Computed values

According to DFT-r2SCAN, Mg2SO [Cmmm] ([010], [100] shear strain component = +1.8%) has a static dielectric constant of 6.5.
According to DFT-r2SCAN, bcc Mo (biaxially strained by -0.8% in the (111) plane) has a density of states within about 0.2 eV of the Fermi level of 0.565 states/eV per atom, a mean Fermi velocity of 8.489 10⁵ m/s, a Drude plasma energy (mean over directions) of 8.792 eV, a Drude plasma energy (in the basal plane) of 8.790 eV, a Drude plasma energy (along c) of 8.796 eV and a resistivity times mean free path, ρλ (mean over directions) of 6.120 10⁻¹⁶ Ω m². When Mo (Im-3m) is measured, the product of resistivity and mean free path is 6.2 10⁻¹⁶ Ω m² (film, 295 K, by Fuchs' model, Fuchs-Sondheimer fit of resistivity against thickness). When unstrained Mo (Im-3m) is measured, the plasma energy is 7.5 eV and the plasma energy is 5.78 eV (from infrared Drude fit, optical).